Simulation summary

orthorhombic NaCaBi (No. 62) by r²SCAN => volume per atom 33.0 Å³ per atom
SnO2 (C2/m), no spin by r2SCAN+rVV10 => volume per atom 13.9 Å³ per atom; vs experiment: SnO2 (P42/mnm): volume = 11.97 Å³/atom (diffraction)
OsBe3 (I4/mmm) by r²SCAN => volume per atom 9.5 Å³ per atom
monoclinic NaTl3Th2Te6 (No. 12) by r2SCAN+rVV10 => volume per atom 36.1 Å³ per atom
Cu2InCrS4 (Pm) by r²SCAN => volume per atom 17.8 Å³ per atom
orthorhombic MgCoGe (No. 62) by r²SCAN => volume per atom 14.6 Å³ per atom
Na6MgCH4I8 (F-43m) by r²SCAN => volume per atom 28.3 Å³ per atom
oP10-chromium tetraboride by r²SCAN => volume per atom 7.3 Å³ per atom; vs experiment: CrB4 (Immm): volume = 7.45 Å³/atom (diffraction)
Ge2ON2 (Cmc21) by r²SCAN => volume per atom 13.8 Å³ per atom; vs experiment: volume = 13.68 Å³/atom (diffraction)
monoclinic LiCa2SiN3 (No. 12) by r²SCAN => volume per atom 12.5 Å³ per atom
rhombohedral AlGeTe (No. 166) by r2SCAN+rVV10 => volume per atom 28.1 Å³ per atom
LiGe (I41/a) by HSE06 => volume per atom 17.1 Å³ per atom; vs experiment: volume = 17.23 Å³/atom (293 K, diffraction)
cubic monocalcium gallate (No. 227) by HSE06 => volume per atom 11.7 Å³ per atom; vs experiment: CaGa2O4 (P21/c): volume = 13.29 Å³/atom (diffraction)
orthorhombic K2Na(BF4)3 (No. 19) by r2SCAN+rVV10 => volume per atom 14.9 Å³ per atom
cubic Ca3Ir4Si4 (No. 217) by r²SCAN => volume per atom 18.6 Å³ per atom; vs experiment: volume = 18.55 Å³/atom (diffraction)
tetragonal BaMg2Sb2 (No. 139) by r2SCAN+rVV10 => volume per atom 30.5 Å³ per atom; vs experiment: BaMg2Sb2 (P-3m1): volume = 31.92 Å³/atom (diffraction)
BaPb2V2O8 (R-3m) by r²SCAN => volume per atom 14.8 Å³ per atom
trigonal ZnC8 (No. 164) by r2SCAN+rVV10 => volume per atom 9.8 Å³ per atom
cubic Mg2PdSb (No. 225) by r²SCAN => volume per atom 19.4 Å³ per atom
orthorhombic Mo2ReAl2Si4 (No. 21) by PBEsol => volume per atom 13.6 Å³ per atom
tetragonal Zr9Pt11 (No. 87) by r²SCAN => volume per atom 18.5 Å³ per atom; vs experiment: volume = 18.26 Å³/atom (diffraction)
Heusler Fe2VGa by r²SCAN => volume per atom 12.2 Å³ per atom
tetragonal HfAu2 (No. 139) by r²SCAN => volume per atom 18.3 Å³ per atom
tetragonal PdThN (No. 129) by r2SCAN+rVV10 => volume per atom 19.5 Å³ per atom